Computed values

SnSSe (Cm), freestanding sheet, 2L by LDA (remark: doubtful) → IP 6.27 eV
GeSn2N4 (P21/m), (010) surface, 8.3 Å film by HSE06 → calculated direct band gap 1.110 eV
Cu2GaAlSe4 (I-4), neutral native selenium interstitial, pure-element reservoirs, 40-atom supercell by optB86b-vdW (remark: doubtful: it includes the strain energy of another functional's geometry) → formation energy E_f 2.80 eV
hcp Ru (P63/mmc), (0001) surface, 4.3 Å film by LDA → near-Fermi-level density of states (DOS, window half-width ≈ 0.2 eV) 1.289 states/eV per atom
Sn2Si4C3Ge3 (P3m1), neutral vacant carbon site (site 2 of 3), periodic cell with 36 atoms by PBEsol → largest host-atom relaxation distance 0.809 Å
(100) PbCdSe2 surface (Pmn21), 6.1 Å thick layer by HSE06@PBE → IP 5.31 eV
CdZn3S2Te2 (Cmm2), arsenic incorporated on the tellurium sublattice, 25% As-doped by MS2 (remark: doubtful) → calculated maximum gap around the Fermi energy 0.347 eV
ε-indium monoselenide, freestanding sheet, 3L by optB86b-vdW → EA 4.88 eV; vs experimental value: InSe (layered, R3m): electron affinity = 4.45 eV (few layers)
iron monoantimonide (P63/mmc) by PBEsol → a 3.950 Å, c lattice constant 4.947 Å, D_calc 8.825 g/cm^3, mean nearest-neighbour distance 2.534 Å, shortest interatomic distance 2.474 Å; vs experimental value: a = 4.072, c = 5.14 Å (NiAs type), density = 8.05 g/cm³ (hexagonal, X-ray diffraction)
Pb3SiC2, neutral silicon-on-lead antisite defect (next to 1 Si) in a sheet, pure-element reservoirs, 24-atom supercell by PBEsol → formation energy E_f 0.90 eV
α-tin monoxide, freestanding sheet, 2L by PBE+D3(BJ) → energy of cleavage 0.57 J m⁻²
CaGa4O7 (C2/c), neutral vacant gallium site (site 1 of 2), periodic cell with 24 atoms by LAK → M_tot per cell 3 Bohr magnetons, largest local magnetic moment (spin contribution) 0.738 Bohr magnetons